Simulation summary

crystal  symmetry  system  functional  remark  computed Eg^dir [eV]  expt.
LiRhF4  Cmmm, No. 65  -  AM05  -  1.248  -
Cd2Sn2P3Sb  C2  +4.5% biaxial strain in the (010) plane, other dimensions held  mBJ  -  0.386  -
Y2O2BrI  P4mm, No. 99  +2.25% shear strain between [110] and [001]  rVV10  -  3.444  -
Al2WO6  P-31m, No. 162  -1.2% biaxial strain in the (0001) plane  WC  -  2.954  -
TiHfSSe3  P3m1, No. 156  -  r2SCAN meta-GGA  doubtful: the gap is so narrow that the bands may be crossed or inverted  0.339  -
rhombohedral Al4C3  -  -0.75% biaxial strain in the (11-20) plane  HSE06 hybrid DFT  -  2.903  -
Ra3Sr3Te2O4  P-1, No. 2  -  LC-ωPBE  -  7.178  -
SiTe2  I-42d  +1.6% uniaxial strain along [001]  DFT-LDA  doubtful: it relaxed to a cell whose proportions differ from the given one's by over 8%  0.969  -
Ba3SrC8  C2  -  DD-RSH-CAM+SOC  -  4.879  -
YTeH  P-6m2  -3.6% uniaxial strain along [0001]  DFT (PBEsol)  -  1.211  -
MgCdS2  P3m1, No. 156  -  DFT (PBEsol)  -  1.872  -
ZnAlPS  R3m  -  r2SCAN meta-GGA  -  2.623  -
Al4AsSb3  P3m1  -  GW (G0W0@PBEsol)  -  0.941  -
ceria (CeO2)  -  -1.6% biaxial strain in the (001) plane  HSEsol  -  3.801  unstrained CeO2 (fluorite, Fm-3m): smallest direct gap 3.37 eV (powder, diffuse reflectance)
Ti2Pt2InSb  I-42d, No. 122  -  DD-RSH-CAM  -  1.036  -
ZrCl4  I-42m, No. 121  at 2 GPa  HISS  -  6.267  -
zinc-blende BeTe  -  -1.2% biaxial strain in the (110) plane  WC  -  3.472  unstrained BeTe (F-43m): smallest direct gap 4.1 eV (298 K)
In4AlP3Sb2  Imm2, No. 44  -  HSE06 hybrid DFT  -  0.726  -
SiGe  Imm2  -  HSE06 hybrid DFT  -  0.912  -
CdZn2O3  P31m, No. 157  on the lattice of MgZn2O3  SOGGA  doubtful: the gap is so narrow that the bands may be crossed or inverted  0.112  -
Mg2ZnO3  Immm  -  mBJ  -  3.559  -
MgCd2Zn3S6  Pmm2, No. 25  -  DFT (PBEsol)  -  1.680  -
KPH2  Imm2  -  GW (G0W0@r2SCAN)  -  4.288  -
CdZn5Te6  Pmm2  -  r2SCAN meta-GGA  -  1.597  -